First-principles data

perovskite potassium trifluoronickelate in Pm3̄m, no. 221 / PBE0 / spin moment of Ni 1.75 μB; vs experiment: ordered moment = 2.2 μB (perovskite, for Ni)
MnCoNiLi₃O₆ in C2, no. 5 / LAK / spin moment of Ni 1.65 μB / spin moment of Mn 2.64 μB
fcc nickel / optB88-vdW / spin moment of Ni 0.64 μB; vs experiment: ordered moment = 0.6 μB (fcc, for Ni, 0 K, neutron diffraction)
CdCl2-type NiI2 in R-3m / PBE+D3 / spin moment of Ni 1.20 μB; vs experiment: ordered moment = 1.6 μB (for Ni, at 4.2 K)